First-principles data

With r2SCAN meta-GGA, we obtain for As replacing Si (site 2 of 2) in ordered Pt₂Ge₀.₂Si₀.₈ (P1̄) (substituted fraction x = 1/8) a lattice constant a of 4.128 Å, a lattice constant b of 5.578 Å, a lattice constant c of 10.75 Å, a mean distance from the doped site to its 8 nearest neighbours of 2.594 Å and a change in volume per atom of 1.009 %.
With r2SCAN meta-GGA, we obtain for orthorhombic WP₂ a lattice constant a of 3.180 Å, a lattice constant b of 11.18 Å and a lattice constant c of 4.994 Å. In the lab, it shows a = 3.168, b = 11.165, c = 4.975 Å (295 K, X-ray diffraction, on the paper's own axes).
With r2SCAN meta-GGA, we obtain for Te replacing Se (site 2 of 3) in Pb₇S₄Se₃ (P1) (substituted fraction x = 1/6) a lattice constant a of 4.302 Å, a lattice constant b of 4.302 Å, a lattice constant c of 21.61 Å, a mean distance from the doped site to its 6 nearest neighbours of 3.114 Å and a change in volume per atom of 1.669 %.
Calculations on Sb substituting for Se (next to 1 Si and 1 Sn) in SnGe2SiSe8 (P2) (1 in 16) with HSE06 hybrid DFT yield a lattice constant a of 5.999 Å, a lattice constant b of 9.809 Å, a lattice constant c of 6.051 Å, a mean distance from the doped site to its 2 nearest neighbours of 2.691 Å and a change in volume per atom of 1.064 %.
Calculations on Mn₂ZnC (R3̄m) with DFT (PBEsol) yield a lattice constant a of 2.805 Å, a lattice constant c of 18.74 Å, a density of 7.305 g/cm³, a mean distance to the nearest neighbour of 2.104 Å and a shortest distance between two atoms of 1.928 Å.
Calculations on Y replacing Sc (site 1 of 3) in Sc₃MnS₆ (R3) (substituted fraction x = 1/9) with r2SCAN meta-GGA yield a lattice constant a of 6.411 Å, a lattice constant c of 17.44 Å, a mean distance from the doped site to its 6 nearest neighbours of 2.710 Å and a change in volume per atom of 1.607 %.
With r²SCAN+rVV10, we obtain for Ta₄Sn₈Pt₄PSe₃₁ (P3m1) a lattice constant a of 7.434 Å and a lattice constant c of 24.04 Å.
Calculations on Sb substituting for Si (site 2 of 3) in GeSi7 (I-42m) (1 in 28) with r2SCAN meta-GGA yield a lattice constant a of 5.502 Å, a lattice constant c of 10.95 Å, a mean distance from the doped site to its 4 nearest neighbours of 2.567 Å and a change in volume per atom of 1.540 %.